Calculations on Nb2Ga7C in R-3m with r2SCAN meta-GGA yield a heat of formation of -0.1 eV atom⁻¹.
With r²SCAN, from the Fermi surface, we obtain for Zr3In4 in P4/mbm an average Drude plasma frequency of 2.32 eV.
With r²SCAN+rVV10, we obtain for SnI3F in R3m a heat of formation of -1.0 eV atom⁻¹.
With r2SCAN meta-GGA, we obtain for LuPO4 in I41/a a net spin moment of 0.0 μB/atom.
With HSE06 hybrid DFT, we obtain for BaSb2O6 in P-31m a theoretical bandgap of 4.8 eV.
Calculations on SnSb2 in P-3m1 with r²SCAN, for the best-conducting or the mean polarisation yield a lowest plasmon energy (best-conducting or mean polarization) of 5.08 eV.
Calculations on TbZrSb in I4/mmm with r2SCAN meta-GGA (remark: 4f moments left out; the magnetic order is undecided) yield a maximum local magnetic moment of 0.04 μB, a saturation magnetic polarisation Js of 0.03 T, a magnitude of the spin polarisation of the Fermi-level density of states of 9 % and an energy of the lowest non-ferromagnetic order relative to the ferromagnetic state of -1 meV per magnetic atom. Experiment gives it an ordered moment of 5.6 μB (powder, for Tb, 2 K, neutron diffraction).
With HSE06 hybrid DFT, we obtain for Zn2PtO4 in P4122 a net spin moment of 0.0 μB/atom.
With r²SCAN, of the electrons alone, at long wavelengths, we obtain for CsNaAc2O4 in R3m a real part of the refractive index of 1.878 and a birefringence of 0.147.
With r²SCAN with independent particles and HSE06's gap, at long wavelengths, we obtain for BaSn2Te2S in Imm2 (gap: HSE06, wavelength: 589, thickness: 500) a long-wavelength refractive index (IPA) of 4.09 and an IPA birefringence Δn(0) in the static limit of 0.823.
Calculations on IrSbS in Pmn21 with r2SCAN meta-GGA yield a density of 9.87 g/cm³, a signed distance to the hull of all other phases (positive above) of 35 meV atom⁻¹ and an atomization energy per atom of 4.76 eV atom⁻¹. When IrSbS (tolovkite, P213) is measured, the density is 10.5 g/cm³ (calculated from X-ray cell).
Calculations on La2Ga2Br in P63/mmc with r²SCAN+rVV10 yield a heat of formation of -1.2 eV atom⁻¹.